In2AlAs2Sb [P1, #1]
functional: HSE06
calculated widest gap near the Fermi level: 0.661 eV
calculated gap between filled and empty levels: 0.661 eV

Sc2S3 [Fddd, #70], La incorporated on the Sc sublattice (site 2 of 2), site fraction 1/16
functional: PBEsol
calculated widest gap near the Fermi level: 0.922 eV
calculated gap between filled and empty levels: 0.922 eV
experimental value: Sc2S3 (Fddd): optical gap 2.53 eV (at an unstated temperature, by diffuse reflectance, on a powder)

HgS [P42/mnm, #136], neutral S vacancy, periodic cell with 32 atoms
functional: M06-HF
calculated widest gap near the Fermi level: 5.583 eV
calculated gap between filled and empty levels: 5.583 eV
experimental value: undoped HgS (hexagonal, P3121): band gap 2.0 eV (300 K)

BaZrN2 [I-42d, #122]
functional: vdW-DF-C09
calculated widest gap near the Fermi level: 2.151 eV
calculated gap between filled and empty levels: 2.151 eV
experimental value: BaZrN2 (P4/nmm): band gap 1.97 eV (polycrystal, optical absorption edge)

BaUO4 [Pbcm, #57]
functional: SCAN
calculated widest gap near the Fermi level: 2.493 eV
calculated gap between filled and empty levels: 2.493 eV

BeCdO2 [I-42d], N substituting for O, 12.5% N
functional: HSE06
calculated widest gap near the Fermi level: 1.792 eV
calculated gap between filled and empty levels: 1.792 eV
net spin moment of the cell: 1 μB
largest spin moment on one atom: 0.558 μB

In3GaSe4 [P-6m2, #187]
functional: GW (G₀W₀@r2SCAN)
calculated widest gap near the Fermi level: 1.446 eV
calculated gap between filled and empty levels: 1.446 eV

WMoS4 [P-6m2, #187], neutral antisite S on the W sublattice, periodic cell with 24 atoms
functional: GFN1-xTB (tight binding)
remark: doubtful: it relaxed to a cell whose proportions differ from the given one's by over 8%
calculated widest gap near the Fermi level: 0.227 eV
calculated gap between filled and empty levels: 0.227 eV
experimental value: undoped WMoS4 (alloy, P63/mmc): band gap 1.4 eV (photoluminescence at ambient conditions)

Zn4S2SeTe [P3m1, #156], neutral Te vacancy (site 1 of 2), periodic cell with 48 atoms
functional: HSE06@PBE
calculated widest gap near the Fermi level: 1.308 eV
calculated gap between filled and empty levels: 1.308 eV

orthorhombic perovskite LaGaO3, As incorporated on the Ga sublattice, site fraction 1/8
functional: PBE0
calculated widest gap near the Fermi level: 4.756 eV
calculated gap between filled and empty levels: 4.756 eV
experimental value: undoped LaGaO3 (orthorhombic perovskite, Pnma): band gap 4.4 eV

KLuW2O8 [C2/c, #15], Hf incorporated on the Lu sublattice, site fraction 1/4
functional: PBEsol
calculated widest gap near the Fermi level: 2.932 eV
calculated gap between filled and empty levels: 0.000 eV

Ga7AlTeSe7 [P3m1, #156], neutral antisite Te on the Se sublattice (site 7 of 7), periodic cell with 48 atoms
functional: HSE12s
calculated widest gap near the Fermi level: 1.373 eV
calculated gap between filled and empty levels: 1.373 eV

CaMgSc4O8 [R3m, #160], neutral Sc vacancy (6-fold site), periodic cell with 28 atoms
functional: LDA
calculated widest gap near the Fermi level: 3.358 eV
calculated gap between filled and empty levels: 0.000 eV

CaPbHf2O6 [Imm2, #44]
functional: AM05
calculated widest gap near the Fermi level: 3.327 eV
calculated gap between filled and empty levels: 3.327 eV

Cs2SeS2 [Cmc21, #36], neutral Cs vacancy (site 1 of 2), periodic cell with 40 atoms
functional: HSE06
remark: doubtful: the k-mesh, or the interpolation on it, may be too coarse
calculated widest gap near the Fermi level: 1.881 eV

4H-SnS2 [P63mc, #186], Se incorporated on the Sn sublattice, dopant: Se, 5.56%
functional: HSE06+D3
calculated widest gap near the Fermi level: 2.074 eV
calculated gap between filled and empty levels: 2.074 eV
experimental value: undoped SnS2 (4-layer polytype, P63mc): band gap 2.22 eV (optical absorption)